Simulation summary

B2 FeCo (Pm-3m), (110) surface, 16.1 Å film; PBE; workfunction: 4.82 eV
tetragonal tungsten disilicide(001) surface, thickness t = 7.8 Å; PBE; workfunction: 4.50 eV [measured: WSi2 (I4/mmm): work function 4.7 eV (approximate mid-value of reported values)]
GaSbTe₃ (R3m), freestanding sheet, 3-layer; PBEsol+D3(BJ) (remark: doubtful); workfunction: 4.82 eV
D023 HfAl3 (I4/mmm), (100) surface, 5.9 Å film; r²SCAN; workfunction: 4.43 eV
NbO₄Ti(100) surface (I4̄m2), thickness t = 7.9 Å; PBE; workfunction: 3.80 eV
alpha-tantalum hemicarbide(101̄0) surface, thickness t = 8.0 Å; PBEsol; workfunction: 3.77 eV
ReSi₄Ta(100) surface (C2/m), thickness t = 15.8 Å; PBE; workfunction: 5.07 eV
t-tellurium(0001) surface, thickness t = 11.9 Å; PBE+SOC (remark: doubtful); workfunction: 5.25 eV [measured: Te (P3121): work function 4.95 eV]
AuCuSn, (001) slab, approx. thickness 13 Å, Sb instead of the outermost Sn; AM05; workfunction: 4.49 eV
Si₄TaTi(110) surface (F222), thickness t = 8.3 Å; RPBE; workfunction: 4.09 eV
PtSeTe(112̄0) surface (P3m1), thickness t = 7.8 Å; PBEsol; workfunction: 5.05 eV
Au₂Sc(001) surface (I4/mmm), thickness t = 13.2 Å; r²SCAN; workfunction: 4.78 eV
niobium dioxide (P6₃/mmc), freestanding sheet, 3-layer; r²SCAN; workfunction: 7.22 eV
InPb, (010) slab, ~10 Å thick ({110} of the parent cubic lattice), outermost In replaced by Sn; LDA; workfunction: 4.04 eV
HfNi, (001) slab, thickness: approx. 10 Å; PBE+SOC; workfunction: 3.62 eV
rock-salt InAs (Fm-3m), (001) surface, 8.5 Å film; rSCAN; workfunction: 4.85 eV [measured: InAs (F-43m): work function 4.55 eV (300 K, photoelectric emission)]